Calculations on the cesium palladium sulfide Cs₂PdS₂ (Cmc2₁) with GGA-PBEsol yield a formation energy from the elements of -0.9 eV/atom. With HSE06 hybrid DFT, we obtain for WSi₇C₈ (P3m1) a D(E) averaged from about 0.4 eV below to about 0.4 eV above EF of 0.090 states/eV per atom. With DFT-LDA, we obtain for Sn₃Sb₂Se₆ (P3̄1m) ([112̄0], [0001] shear strain component = +0.75%) a D(E) averaged from about 0.4 eV below to about 0.4 eV above EF of 0.146 states/eV per atom. Calculations on CdHg4Se3Te2 (Cm) with MACE-MPA-0 (machine-learned potential) yield a bulk elastic modulus of 37 GPa. With PBEsol+D3, we obtain for the barium bismuth fluoride BaBiF₆ (R3̄m) (pressure: 2 GPa) a D(E) averaged from about 0.2 eV below to about 0.2 eV above EF of 0.431 states/eV per atom. Calculations on TaNb₂S₃Se₃ (P3m1) with r2SCAN+rVV10 yield a computed bandgap of 0.0 eV. Calculations on arsenic pentachloride (C2/m) (pressure: 1 GPa) with HSE06+D3 yield an a of 15.76 Å, a cell length b of 7.858 Å, a cell length c of 8.925 Å, a density of 2.684 g cm⁻³, an average nearest-neighbour interatomic distance of 2.187 Å and a shortest As–neighbor distance in the first coordination shell of 2.078 Å. Experimentally, unstrained CuInS2 (chalcopyrite, I-42d) has a band gap of 1.53 eV (300 K). With GW (G₀W₀@HSE06), we obtain for CuAu-ordered copper indium sulfide (biaxial ε∥ = +0.8%, (001) plane) a computed smallest valence-to-conduction band gap at the same k-point of 0.978 eV and a median ħω of optical transitions of 5.583 eV. With MACE-MPA-0 (machine-learned potential), we obtain for In4GaSb5 (R-3m) a bulk elastic modulus of 46 GPa. With PET-OMat-S (machine-learned potential), we obtain for Sn₄GeS₄Se (R3m) an atomic volume of 25 Å^3/atom. With r2SCAN+rVV10, we obtain for the Nb-Mo-Ru compound Nb₆MoRu (I4/mmm) (remark: doubtful: it includes the strain energy of another functional's geometry) a formation energy from the elements of -0.2 eV/atom. Measurements on AgSbS2 (C2/c) find a volume of 23.17 Å³/atom (diffraction). Calculations on silver antimony sulfide (P4mm) with GGA-PBEsol yield an atomic volume of 21 Å^3/atom. Calculations on the scandium platinum telluride Sc₆PtTe₂ (P6̄2m) with PET-OMAD-S (machine-learned potential) yield a formation energy from the elements of -0.9 eV/atom. With r2SCAN meta-GGA, we obtain for SrCa2In4O9 (R32) a CBM effective mass of 0.32 mₑ. Calculations on Sb4SSe5 (C2/m) with r2SCAN+D4 yield a D(E) averaged from about 0.2 eV below to about 0.2 eV above EF of 0.102 states/eV per atom. With GGA-PBEsol, we obtain for K₂BrI (P4/mmm) a formation energy from the elements of -1.7 eV/atom. Calculations on antiperovskite Ca₃SnO ((110) in-plane biaxial strain of +1.5%, no out-of-plane cell relaxation) with HSE06 hybrid DFT yield a computed smallest valence-to-conduction band gap at the same k-point of 0.450 eV, a strain energy of 4.156 meV/atom and an average in-plane stress (σxx + σyy)/2 (tensile > 0) of 2.140 GPa. Calculations on NaLiV₂Se₃S (C2/m) (biaxial ε∥ = +3%, (001) plane) with GGA-PBEsol yield a computed smallest valence-to-conduction band gap at the same k-point of 0.540 eV. Calculations on the Pt-Cu-Zn compound PtCuZn₄ (C2/m) with GGA-PBEsol yield a lowest ω_opt(Γ) (< 0 if imaginary) of 88.53 1/cm. With rev-vdW-DF2, we obtain for the calcium vanadium iodide CaVI₄ (P2/m) a bulk elastic modulus of 17 GPa. Calculations on Be2CuScTe4 (I-42m) (on the lattice of Be2CuGaTe4) with r2SCAN meta-GGA yield a Debye characteristic temperature from elastic data of 195.0 K. With MACE-MPA-0 (machine-learned potential), we obtain for Ti8AgAuAl6 (I4/mmm) a formation energy from the elements of -0.4 eV/atom. Experimentally, Bi2Te3 (R-3m) at ambient pressure has a volume of 33.87 Å³/atom (diffraction). With PET-OMAD-S (machine-learned potential), we obtain for bismuth telluride (R3̄m) (pressure: 1 GPa) an atomic volume of 31 Å^3/atom. Calculations on Sn₄GeSi₃ (P3m1) with r2SCAN meta-GGA yield an atomic volume of 27 Å^3/atom. With HSE06 hybrid DFT, we obtain for NbZr2SiC4 (P3m1) a D(E) averaged from about 0.2 eV below to about 0.2 eV above EF of 0.336 states/eV per atom. With r2SCAN+D3(BJ), we obtain for In₄SSeTe₄ (Cm) a density of 6.126 g cm⁻³, an average nearest-neighbour interatomic distance of 2.748 Å, an a of 19.78 Å, a cell length b of 4.093 Å, a cell length c of 7.277 Å and a conventional-cell β of 96.09 degrees. Calculations on the Ba-La-Fe-Co compound Ba₃La₆Fe₂Co (P3̄1m) with MACE-MPA-0 (machine-learned potential) (remark: without LO-TO splitting) yield an ω_max(Γ) of 129 1/cm. With PET-OMat-S (machine-learned potential), we obtain for the tantalum titanium carbide TaTi₅C₂ (Pm) a bulk elastic modulus of 143 GPa. In experiments on CeIrGe3 (I4mm), the ordered moment is 0.62 μB (for Ce, 1.5 K, powder neutron diffraction). Calculations on the cerium iridium germanide CeIrGe₃ (I4mm) with DFT-LDA yield a D(E) averaged from about 0.2 eV below to about 0.2 eV above EF of 2.065 states/eV per atom, a spin polarisation of the electronic states near the Fermi level of 57.48 % and a largest atomic spin magnetic moment of 0.369 μB. Calculations on the Cr-Pd-Pt compound Cr₂Pd₃Pt₅ (Pm) (treated as non-magnetic) with OFR2 yield an atomic volume of 14 Å^3/atom. With HSE06 hybrid DFT, we obtain for the Hf-Au-Ag compound HfAuAg₄ (F4̄3m) (remark: doubtful: it includes the strain energy of another functional's geometry) a formation energy from the elements of 0.1 eV/atom. With WC, we obtain for Cs2KInH4 (Cm) a formation energy from the elements of -0.3 eV/atom.